Computed values

## CaAs2O6 (P-31m), temperature: 300
Boltzmann equation in r2SCAN results
average κ_L at 300 K (BTE, r2SCAN): 17.12 W m-1 K-1
smallest eigenvalue of the κ_L tensor at 300 K (r2SCAN-BTE): 7.82 W m-1 K-1
r2SCAN Boltzmann-transport lattice thermal conductivity anisotropy (highest/lowest direction) at 300 K: 2.79
mean ratio of phonon line width to phonon frequency at 300 K (DFT-BTE, r2SCAN): 0.85 %
relative coherence contribution to the lattice thermal conductivity at 300 K (BTE, r2SCAN): 1.91 %

## chalcopyrite CuGaTe2 (I-42d), temperature: 300
Boltzmann equation in r2SCAN results
average κ_L at 300 K (BTE, r2SCAN): 11.84 W m-1 K-1
smallest eigenvalue of the κ_L tensor at 300 K (r2SCAN-BTE): 11.84 W m-1 K-1
r2SCAN Boltzmann-transport lattice thermal conductivity anisotropy (highest/lowest direction) at 300 K: 1.00
mean ratio of phonon line width to phonon frequency at 300 K (DFT-BTE, r2SCAN): 1.01 %
relative coherence contribution to the lattice thermal conductivity at 300 K (BTE, r2SCAN): 1.31 %
expt.: thermal conductivity = 6.7 W/(m K) (300 K, less the electrons' part, lattice part)

## ZrSn2O6 (Pbcn), temperature: 300
Boltzmann equation in r2SCAN results
average κ_L at 300 K (BTE, r2SCAN): 12.17 W m-1 K-1
smallest eigenvalue of the κ_L tensor at 300 K (r2SCAN-BTE): 11.04 W m-1 K-1
r2SCAN Boltzmann-transport lattice thermal conductivity anisotropy (highest/lowest direction) at 300 K: 1.24
mean ratio of phonon line width to phonon frequency at 300 K (DFT-BTE, r2SCAN): 1.10 %
relative coherence contribution to the lattice thermal conductivity at 300 K (BTE, r2SCAN): 5.00 %

## CsYZnTe3 (Cmcm), temperature: 300
Boltzmann equation in r2SCAN results
average κ_L at 300 K (BTE, r2SCAN): 0.98 W m-1 K-1
smallest eigenvalue of the κ_L tensor at 300 K (r2SCAN-BTE): 0.40 W m-1 K-1
r2SCAN Boltzmann-transport lattice thermal conductivity anisotropy (highest/lowest direction) at 300 K: 3.99
mean relative phonon linewidth at 300 K (r2SCAN): 2.7 %
wave-like tunneling fraction of the lattice thermal conductivity at 300 K calculated with r2SCAN: 9.00 %

## α-PbO2-type GeO2, temperature: 300, grain: 20
Boltzmann equation in r2SCAN results
average κ_L at 300 K (BTE, r2SCAN): 28.91 W m-1 K-1
smallest eigenvalue of the κ_L tensor at 300 K (r2SCAN-BTE): 25.15 W m-1 K-1
r2SCAN Boltzmann-transport lattice thermal conductivity anisotropy (highest/lowest direction) at 300 K: 1.24
mean ratio of phonon line width to phonon frequency at 300 K (DFT-BTE, r2SCAN): 0.86 %
relative coherence contribution to the lattice thermal conductivity at 300 K (BTE, r2SCAN): 1.42 %
isotropically averaged lattice contribution to the thermal conductivity for a crystallite size of 20 nm at 300 K (DFT, r2SCAN): 9.1 W m-1 K-1
expt.: GeO2 (P42/mnm): thermal conductivity = 52.9 W/(m K) (film, 1100 nm, along c, 300 K, time-domain thermoreflectance)

## CuAu-ordered GaAlN2, temperature: 300, grain: 20
Boltzmann equation in r2SCAN results
average κ_L at 300 K (BTE, r2SCAN): 145.14 W m-1 K-1
smallest eigenvalue of the κ_L tensor at 300 K (r2SCAN-BTE): 118.59 W m-1 K-1
r2SCAN Boltzmann-transport lattice thermal conductivity anisotropy (highest/lowest direction) at 300 K: 1.34
mean ratio of phonon line width to phonon frequency at 300 K (DFT-BTE, r2SCAN): 0.33 %
relative coherence contribution to the lattice thermal conductivity at 300 K (BTE, r2SCAN): 0.04 %
isotropically averaged lattice contribution to the thermal conductivity for a crystallite size of 20 nm at 300 K (DFT, r2SCAN): 18.2 W m-1 K-1

## RbK3PbGe3 (P-43n), temperature: 300
Boltzmann equation in r2SCAN results
average κ_L at 300 K (BTE, r2SCAN): 0.26 W m-1 K-1
smallest eigenvalue of the κ_L tensor at 300 K (r2SCAN-BTE): 0.26 W m-1 K-1
r2SCAN Boltzmann-transport lattice thermal conductivity anisotropy (highest/lowest direction) at 300 K: 1.00
mean relative phonon linewidth at 300 K (r2SCAN): 5.7 %

## MgZn2P2 (P-3m1), temperature: 300
Boltzmann equation in r2SCAN results
average κ_L at 300 K (BTE, r2SCAN): 3.41 W m-1 K-1
smallest eigenvalue of the κ_L tensor at 300 K (r2SCAN-BTE): 2.61 W m-1 K-1
r2SCAN Boltzmann-transport lattice thermal conductivity anisotropy (highest/lowest direction) at 300 K: 1.46
mean ratio of phonon line width to phonon frequency at 300 K (DFT-BTE, r2SCAN): 4.59 %
relative coherence contribution to the lattice thermal conductivity at 300 K (BTE, r2SCAN): 6.63 %

## Cs2BiSb (P2_1/c), temperature: 300
Boltzmann equation in r2SCAN+rVV10 results
average κ_L at 300 K (BTE, r2SCAN): 0.30 W m-1 K-1
smallest eigenvalue of the κ_L tensor at 300 K (r2SCAN-BTE): 0.20 W m-1 K-1
r2SCAN Boltzmann-transport lattice thermal conductivity anisotropy (highest/lowest direction) at 300 K: 2.11
average frequency-normalised phonon broadening at 300 K from r2SCAN including dispersion interactions: 4.0 %
off-diagonal share of the phonon thermal conductivity at 300 K (r2SCAN including dispersion interactions): 29 %

## BeAlAsTe (R3m), temperature: 300, grain: 20
Boltzmann equation in r2SCAN results
average κ_L at 300 K (BTE, r2SCAN): 56.05 W m-1 K-1
smallest eigenvalue of the κ_L tensor at 300 K (r2SCAN-BTE): 46.70 W m-1 K-1
r2SCAN Boltzmann-transport lattice thermal conductivity anisotropy (highest/lowest direction) at 300 K: 1.30
mean ratio of phonon line width to phonon frequency at 300 K (DFT-BTE, r2SCAN): 0.33 %
relative coherence contribution to the lattice thermal conductivity at 300 K (BTE, r2SCAN): 0.12 %
isotropically averaged lattice contribution to the thermal conductivity for a crystallite size of 20 nm at 300 K (DFT, r2SCAN): 6.9 W m-1 K-1

## Sr2PrY2As4Br (R-3m), temperature: 300
Boltzmann equation in r2SCAN+rVV10 results
average κ_L at 300 K (BTE, r2SCAN): 4.66 W m-1 K-1
lattice thermal conductivity along the least conductive direction at 300 K (dispersion-corrected r2SCAN): 2.51 W m-1 K-1
maximum-to-minimum directional phonon thermal conductivity ratio at 300 K from vdW-corrected r²SCAN: 2.3
average frequency-normalised phonon broadening at 300 K from r2SCAN including dispersion interactions: 0.8 %
relative coherence contribution to the lattice thermal conductivity at 300 K (BTE, r2SCAN): 3.49 %

## cubic Lu2O3, temperature: 300
Boltzmann equation in r2SCAN results
average κ_L at 300 K (BTE, r2SCAN): 13.79 W m-1 K-1
lowest directional κ_L at 300 K (r2SCAN): 13.8 W m-1 K-1
r2SCAN Boltzmann-transport lattice thermal conductivity anisotropy (highest/lowest direction) at 300 K: 1.00
mean ratio of phonon line width to phonon frequency at 300 K (DFT-BTE, r2SCAN): 1.30 %
relative coherence contribution to the lattice thermal conductivity at 300 K (BTE, r2SCAN): 8.00 %
expt.: thermal conductivity = 12.2 W/(m K) (undoped)

## CaSn(BO3)2 (R-3), temperature: 300
Boltzmann equation in r2SCAN results
average κ_L at 300 K (BTE, r2SCAN): 11.17 W m-1 K-1
lowest directional κ_L at 300 K (r2SCAN): 7.40 W m-1 K-1
r2SCAN Boltzmann-transport lattice thermal conductivity anisotropy (highest/lowest direction) at 300 K: 1.76
mean ratio of phonon line width to phonon frequency at 300 K (DFT-BTE, r2SCAN): 1.25 %
relative coherence contribution to the lattice thermal conductivity at 300 K (BTE, r2SCAN): 2.25 %

## Mg3AsP (P3m1), temperature: 300
Boltzmann equation in r2SCAN+rVV10 results
average κ_L at 300 K (BTE, r2SCAN): 2.05 W m-1 K-1
smallest eigenvalue of the κ_L tensor at 300 K (r2SCAN-BTE): 2.02 W m-1 K-1
r2SCAN Boltzmann-transport lattice thermal conductivity anisotropy (highest/lowest direction) at 300 K: 1.04
mean ratio of phonon line width to phonon frequency at 300 K (DFT-BTE, r2SCAN): 4.33 %
relative coherence contribution to the lattice thermal conductivity at 300 K (BTE, r2SCAN): 11.27 %

## TlInSe2 (R-3m), temperature: 300
Boltzmann equation in r2SCAN+rVV10 results
average κ_L at 300 K (BTE, r2SCAN): 1.05 W m-1 K-1
smallest eigenvalue of the κ_L tensor at 300 K (r2SCAN-BTE): 0.82 W m-1 K-1
r2SCAN Boltzmann-transport lattice thermal conductivity anisotropy (highest/lowest direction) at 300 K: 1.42
mean ratio of phonon line width to phonon frequency at 300 K (DFT-BTE, r2SCAN): 5.99 %
relative coherence contribution to the lattice thermal conductivity at 300 K (BTE, r2SCAN): 15.29 %

## AgInTe2 (I-42d), temperature: 300
Boltzmann equation in r2SCAN+rVV10 results
average κ_L at 300 K (BTE, r2SCAN): 1.56 W m-1 K-1
smallest eigenvalue of the κ_L tensor at 300 K (r2SCAN-BTE): 1.52 W m-1 K-1
r2SCAN Boltzmann-transport lattice thermal conductivity anisotropy (highest/lowest direction) at 300 K: 1.09
mean ratio of phonon line width to phonon frequency at 300 K (DFT-BTE, r2SCAN): 5.00 %
relative coherence contribution to the lattice thermal conductivity at 300 K (BTE, r2SCAN): 6.00 %
expt.: thermal conductivity = 1.55 W/(m K) (chalcopyrite)

## Ag2MgSiTe4 (I-42m), temperature: 300
Boltzmann equation in r2SCAN results
average κ_L at 300 K (BTE, r2SCAN): 1.18 W m-1 K-1
smallest eigenvalue of the κ_L tensor at 300 K (r2SCAN-BTE): 0.94 W m-1 K-1
r2SCAN Boltzmann-transport lattice thermal conductivity anisotropy (highest/lowest direction) at 300 K: 1.39
mean ratio of phonon line width to phonon frequency at 300 K (DFT-BTE, r2SCAN): 3.89 %
relative coherence contribution to the lattice thermal conductivity at 300 K (BTE, r2SCAN): 7.65 %

## MgAl2GeN4 (Pmn2_1), temperature: 300
Boltzmann equation in r2SCAN results
average κ_L at 300 K (BTE, r2SCAN): 89.14 W m-1 K-1
lowest directional κ_L at 300 K (r2SCAN): 83.4 W m-1 K-1
r2SCAN Boltzmann-transport lattice thermal conductivity anisotropy (highest/lowest direction) at 300 K: 1.12
mean ratio of phonon line width to phonon frequency at 300 K (DFT-BTE, r2SCAN): 0.30 %
relative coherence contribution to the lattice thermal conductivity at 300 K (BTE, r2SCAN): 0.26 %

## alpha-BiB3O6 (C2), temperature: 300
Boltzmann equation in r2SCAN results
average κ_L at 300 K (BTE, r2SCAN): 4.38 W m-1 K-1
lowest directional κ_L at 300 K (r2SCAN): 1.81 W m-1 K-1
lattice thermal conductivity anisotropy κ_max/κ_min at 300 K (r2SCAN): 4.5
mean relative phonon linewidth at 300 K (r2SCAN): 4.3 %
relative coherence contribution to the lattice thermal conductivity at 300 K (BTE, r2SCAN): 6.13 %

## ZrGeO4 (I4_1/amd), temperature: 300
Boltzmann equation in r2SCAN results
average κ_L at 300 K (BTE, r2SCAN): 13.83 W m-1 K-1
lowest directional κ_L at 300 K (r2SCAN): 12.9 W m-1 K-1
r2SCAN Boltzmann-transport lattice thermal conductivity anisotropy (highest/lowest direction) at 300 K: 1.20
mean ratio of phonon line width to phonon frequency at 300 K (DFT-BTE, r2SCAN): 1.38 %
relative coherence contribution to the lattice thermal conductivity at 300 K (BTE, r2SCAN): 3.68 %

## GeSiO4 (Cmmm), temperature: 300
Boltzmann equation in r2SCAN+rVV10 results
average κ_L at 300 K (BTE, r2SCAN): 55.25 W m-1 K-1
lattice thermal conductivity along the least conductive direction at 300 K (dispersion-corrected r2SCAN): 42.9 W m-1 K-1
r2SCAN Boltzmann-transport lattice thermal conductivity anisotropy (highest/lowest direction) at 300 K: 1.68
mean ratio of phonon line width to phonon frequency at 300 K (DFT-BTE, r2SCAN): 0.70 %
relative coherence contribution to the lattice thermal conductivity at 300 K (BTE, r2SCAN): 1.00 %

## VSO4 (Cmcm), temperature: 300
Boltzmann equation in r2SCAN results
remark: without scattering by spins
average κ_L at 300 K (BTE, r2SCAN): 14.36 W m-1 K-1
lowest directional κ_L at 300 K (r2SCAN): 11.6 W m-1 K-1
r2SCAN Boltzmann-transport lattice thermal conductivity anisotropy (highest/lowest direction) at 300 K: 1.61

## SrCaLuInTe4 (P2/m), temperature: 300
Boltzmann equation in r2SCAN results
average κ_L at 300 K (BTE, r2SCAN): 1.80 W m-1 K-1
smallest eigenvalue of the κ_L tensor at 300 K (r2SCAN-BTE): 1.62 W m-1 K-1
r2SCAN Boltzmann-transport lattice thermal conductivity anisotropy (highest/lowest direction) at 300 K: 1.21
mean relative phonon linewidth at 300 K (r2SCAN): 2.7 %
relative coherence contribution to the lattice thermal conductivity at 300 K (BTE, r2SCAN): 8.26 %

## CuBe3AlO5 (R3m), temperature: 300
Boltzmann equation in r2SCAN results
average κ_L at 300 K (BTE, r2SCAN): 89.72 W m-1 K-1
smallest eigenvalue of the κ_L tensor at 300 K (r2SCAN-BTE): 36.48 W m-1 K-1
r2SCAN Boltzmann-transport lattice thermal conductivity anisotropy (highest/lowest direction) at 300 K: 3.19
mean ratio of phonon line width to phonon frequency at 300 K (DFT-BTE, r2SCAN): 0.49 %
relative coherence contribution to the lattice thermal conductivity at 300 K (BTE, r2SCAN): 0.20 %

## SrB2C8 (Ima2), temperature: 300
Boltzmann equation in r2SCAN results
average κ_L at 300 K (BTE, r2SCAN): 47.29 W m-1 K-1
lowest directional κ_L at 300 K (r2SCAN): 5.41 W m-1 K-1
lattice thermal conductivity anisotropy κ_max/κ_min at 300 K (r2SCAN): 14.4
mean relative phonon linewidth at 300 K (r2SCAN): 0.7 %
relative coherence contribution to the lattice thermal conductivity at 300 K (BTE, r2SCAN): 3.22 %

## CdInPS (R3m), temperature: 300, grain: 20
Boltzmann equation in r2SCAN+rVV10 results
average κ_L at 300 K (BTE, r2SCAN): 17.14 W m-1 K-1
smallest eigenvalue of the κ_L tensor at 300 K (r2SCAN-BTE): 16.32 W m-1 K-1
r2SCAN Boltzmann-transport lattice thermal conductivity anisotropy (highest/lowest direction) at 300 K: 1.08
mean ratio of phonon line width to phonon frequency at 300 K (DFT-BTE, r2SCAN): 0.63 %
relative coherence contribution to the lattice thermal conductivity at 300 K (BTE, r2SCAN): 0.29 %
average lattice thermal conductivity at 300 K for a grain size of 20 nm (r2SCAN+rVV10): 3.34 W m-1 K-1

## LiNbO2 (P6_3/mmc), temperature: 300, grain: 20
Boltzmann equation in r2SCAN results
average κ_L at 300 K (BTE, r2SCAN): 20.15 W m-1 K-1
smallest eigenvalue of the κ_L tensor at 300 K (r2SCAN-BTE): 5.45 W m-1 K-1
r2SCAN Boltzmann-transport lattice thermal conductivity anisotropy (highest/lowest direction) at 300 K: 5.05
mean ratio of phonon line width to phonon frequency at 300 K (DFT-BTE, r2SCAN): 1.60 %
relative coherence contribution to the lattice thermal conductivity at 300 K (BTE, r2SCAN): 0.79 %
isotropically averaged lattice contribution to the thermal conductivity for a crystallite size of 20 nm at 300 K (DFT, r2SCAN): 9.6 W m-1 K-1

## CuAs2 (Pca2_1), temperature: 300
Boltzmann equation in r2SCAN results
average κ_L at 300 K (BTE, r2SCAN): 1.95 W m-1 K-1
smallest eigenvalue of the κ_L tensor at 300 K (r2SCAN-BTE): 1.40 W m-1 K-1
r2SCAN Boltzmann-transport lattice thermal conductivity anisotropy (highest/lowest direction) at 300 K: 1.62
mean ratio of phonon line width to phonon frequency at 300 K (DFT-BTE, r2SCAN): 3.21 %
relative coherence contribution to the lattice thermal conductivity at 300 K (BTE, r2SCAN): 10.88 %

## MgCd2ZnSb4 (Pc), temperature: 300
Boltzmann equation in r2SCAN results
average κ_L at 300 K (BTE, r2SCAN): 1.10 W m-1 K-1
smallest eigenvalue of the κ_L tensor at 300 K (r2SCAN-BTE): 1.02 W m-1 K-1
r2SCAN Boltzmann-transport lattice thermal conductivity anisotropy (highest/lowest direction) at 300 K: 1.25
mean ratio of phonon line width to phonon frequency at 300 K (DFT-BTE, r2SCAN): 4.20 %
relative coherence contribution to the lattice thermal conductivity at 300 K (BTE, r2SCAN): 12.00 %

## Mg2HgCdZn2As4 (I4_1cd), temperature: 300
Boltzmann equation in r2SCAN results
average κ_L at 300 K (BTE, r2SCAN): 0.47 W m-1 K-1
smallest eigenvalue of the κ_L tensor at 300 K (r2SCAN-BTE): 0.41 W m-1 K-1
r2SCAN Boltzmann-transport lattice thermal conductivity anisotropy (highest/lowest direction) at 300 K: 1.24
mean relative phonon linewidth at 300 K (r2SCAN): 5.3 %
wave-like tunneling fraction of the lattice thermal conductivity at 300 K calculated with r2SCAN: 56 %

## Cd4GeTeS5 (Cc), temperature: 300
Boltzmann equation in r2SCAN results
average κ_L at 300 K (BTE, r2SCAN): 1.68 W m-1 K-1
smallest eigenvalue of the κ_L tensor at 300 K (r2SCAN-BTE): 1.48 W m-1 K-1
r2SCAN Boltzmann-transport lattice thermal conductivity anisotropy (highest/lowest direction) at 300 K: 1.28
mean relative phonon linewidth at 300 K (r2SCAN): 2.6 %
wave-like tunneling fraction of the lattice thermal conductivity at 300 K calculated with r2SCAN: 6.00 %

## MgS (F-43m), temperature: 300
Boltzmann equation in r2SCAN results
average κ_L at 300 K (BTE, r2SCAN): 43.22 W m-1 K-1
lowest directional κ_L at 300 K (r2SCAN): 43.2 W m-1 K-1
r2SCAN Boltzmann-transport lattice thermal conductivity anisotropy (highest/lowest direction) at 300 K: 1.00
mean ratio of phonon line width to phonon frequency at 300 K (DFT-BTE, r2SCAN): 0.63 %
relative coherence contribution to the lattice thermal conductivity at 300 K (BTE, r2SCAN): 0.41 %